Crystal, Symmetry, Theory, Remark, Highest-frequency Γ mode without LO–TO splitting [cm⁻¹], observed
zirconium germanate, "I41/amd, No. 141", PET-MAD-S 1.6 (machine-learned potential), without LO-TO splitting, 901, "ZrGeO4 (I41/a): highest zone-centre phonon 802 cm⁻¹ (powder, Raman spectroscopy)"